Computed values

Crystal	Space group	System	measured	Theory	Remark	Result
KCuH2O2	C2	2.5 GPa	-	GGA-PBEsol	-	lattice constant a 7.016 Å; lattice constant c 3.779 Å; density 3.139 g/cm³; mean distance to the nearest neighbour 1.395 Å; change in volume -12.43 %
Sn3S4Se2	-	freestanding sheet, uniaxial ΔL/L_0 = +0.75% along the in-plane direction orthogonal to a shortest lattice vector	-	PBE+D3	-	electron affinity 5.2 eV
Fe3PdPtNi	P3m1	-	-	MACE-MPA-0 (machine-learned potential)	-	volume 13 Å³ per atom
CdZnSeTe	P3m1	under uniaxial strain of +1.6% in the [11-20] direction	-	GGA-PBEsol	-	lattice constant a 4.257 Å; lattice constant c 7.110 Å; density 5.654 g/cm³; mean distance to the nearest neighbour 2.583 Å; shortest distance from Zn to its first shell of neighbours 2.541 Å; longest distance from Zn to its first shell of neighbours 2.628 Å
HfNb5N6	P-6m2	-	-	GGA-PBEsol	-	energy of formation -1.4 eV per atom
wurtzite ZnS	P63mc	+1.5% uniaxial strain along [0001]	unstrained ZnS (F-43m): highest zone-centre phonon 278 cm⁻¹ (at 16 K, by Raman scattering)	Stillinger-Weber (force field)	without LO-TO splitting	top optical phonon 473 cm⁻¹
HfTiRuN3	P3m1	-	-	PET-OMAD-S (machine-learned potential)	-	bulk modulus 260 GPa
InGa5N6	P3m1	+1.5% biaxial strain in the (0001) plane	-	PET-OMat-S (machine-learned potential)	-	energy relative to the unstrained cell 5.814 meV/atom; mean in-plane stress, positive in tension 4.794 GPa
TaNb3N4	C2/m	5 GPa	-	GGA-PBEsol	-	density of states within about 0.2 eV of the Fermi level 0.419 states/eV per atom
chromium nitride (CrN)	P63/mmc	-	-	vdW-DF-cx	doubtful	density of states within about 0.2 eV of the Fermi level 0.707 states/eV per atom; mean Fermi velocity 3.663 10⁵ m/s
vanadium dioxide (VO2)	P42/mnm	using the SnO2 cell parameters	-	GGA-PBE	-	elastic constant C44 -26.09 GPa; largest spin moment on one atom 1.229 μB
Ca2BiTaO6	Pmm2	-	-	GGA-PBEsol	doubtful	hole mass (harmonic mean over directions) 1.220 m_e
RuCo3	Cmmm	-	-	GGA-PBE	-	energy of formation 0.2 eV per atom
Zn4SSe3	R3m	-	-	GGA-PBEsol	-	energy of formation -0.7 eV per atom
Mn5Se8	C2/m	-	-	GGA-PBE	-	volume 21 Å³ per atom
A15 Mo3Ge	-	using the Mo3Pt cell parameters	-	DFT-LDA	-	mean distance to the nearest neighbour 2.541 Å; mean distance from the Ge site to its 12 nearest neighbours 2.760 Å